Calculated properties

When ZnBeGe2As4 (P-42c, No. 112) is calculated with HSE06, the calculated electronic band gap is 0.44 eV. When CuN2O6 (P4_12_12, No. 92) is calculated with r2SCAN+U+rVV10, the calculated electronic band gap is 1.99 eV. We ran HSE06 on GaInS2 (R3m, No. 160) and found that its calculated electronic band gap is 1.86 eV. When Ni3Sb2S2 (C2/m) is calculated with r2SCAN, the calculated electronic band gap is 0.00 eV. When RbTaWO6 (Pnma) is calculated with r2SCAN, the calculated electronic band gap is 4.08 eV. Measurements on RbTaWO6 (Fd-3m) find a band gap of 3.8 eV (powder). When Be4TeSe3 (P3m1, No. 156) is calculated with HSE06 with spin-orbit coupling, the calculated electronic band gap is 2.56 eV. We ran HSE06 on GaLiO2 (I4_1/amd, No. 141) and found that its calculated electronic band gap is 5.30 eV. Experimentally, GaLiO2 (Pna21) has a band gap of 5.6 eV (powder, optical band gap). We ran HSE06 on Al3Cu3Ni2 (R-3m, No. 166) and found that its calculated electronic band gap is 0.00 eV. We ran HSE06 on GaHg3F6 (R-3m, No. 166) and found that its calculated electronic band gap is 2.57 eV. When PaYO4 (C2/m, No. 12) is calculated with DD-RSH-CAM with spin-orbit coupling, the calculated electronic band gap is 5.56 eV. We ran r2SCANh on Hf4Lu2BaS12 (C2/m, No. 12) and found that its calculated electronic band gap is 2.61 eV. We ran G0W0 with spin-orbit coupling on SeS (P3_221, No. 154) and found that its calculated electronic band gap is 2.98 eV.